Calculated properties

Experiment gives LiO2Cl (P42/ncm) a volume of 14.35 Å³/atom (293 K, diffraction). We ran DFT-LDA on LiO2Cl in Cmcm (remark: doubtful: it relaxed to a cell whose proportions differ from the given one's by over 8%) and found that its volume per atom is 12.0 Å^3/atom. When W2ReSSe5 in #8 is calculated with r²SCAN+D3(BJ), the volume per atom is 19.9 Å^3/atom. When Ti3VMo4Pd4 in #107 is calculated with r2SCAN meta-GGA, the volume per atom is 15.2 Å^3/atom. When C7H3F2N (P21/m) is measured, the volume is 11.80 Å³/atom (172 K, diffraction). We ran HSE06+D3 on C7H3F2N in #11 and found that its volume per atom is 11.7 Å^3/atom. We ran DFT (PBEsol) on PbGeTe6 in #123 and found that its volume per atom is 30.4 Å^3/atom. When Mo2Co in #140 is calculated with DFT (PBEsol), the volume per atom is 13.6 Å^3/atom. In experiments on unstrained SiC (24-layer polytype, R3m), the volume is 10.37 Å³/atom (diffraction). We ran Vashishta (force field) on 21H-silicon carbide (biaxial ε_∥ = -2%, (0001) plane) and found that its volume per atom is 10.0 Å^3/atom. Experiment gives unstrained ZnTe (F-43m) a volume of 28.08 Å³/atom (diffraction). When ZnTe (zinc telluride) in #181 (biaxial ε_∥ = -3%, (10-10) plane) is calculated with bond-order (force field), the volume per atom is 24.0 Å^3/atom.